Computed values

PBEsol predicts that Ge₃As₅ (space group #160) (at 1 GPa) has a volume of 19.5 Å³ per atom. PBE+D4 gives calcium dichloride (space group #225) (+2% biaxial strain in the (001) plane) a volume of 25.9 Å³ per atom. In experiments on unstrained CaCl2 (Pnnm), the volume is 28.09 Å³/atom (diffraction). LDA predicts that Ta₂TiN₃ (space group #187) (at 4 GPa) (remark: doubtful: the average over energy may be far from the value at the Fermi level itself, and can even change the other way) has a density of states within about 0.2 eV of the Fermi level of 0.409 states/eV per atom. PBE gives TiWO₅ (space group #107) (remark: doubtful) a mean electron mass of 0.39 electron masses.